Computed values

compound & symmetry & functional & volume [Å³ per atom] & experimental value \\
\hline
B1 CsI & - & SevenNet-0+D3(BJ) (machine-learned potential) & 56.8 & CsI (Pm-3m): volume 47.62 Å³/atom (diffraction) \\
InAlPAs & Pmm2, orthorhombic & GGA-PBE & 24.8 & - \\
BiSbTe3 & P2/m, monoclinic & PBE+D3(BJ) & 32.7 & - \\
ZnCl2 & Pna21 & GGA-PBEsol & 24.9 & ZnCl2 (P21/c): volume 25.33 Å³/atom (diffraction) \\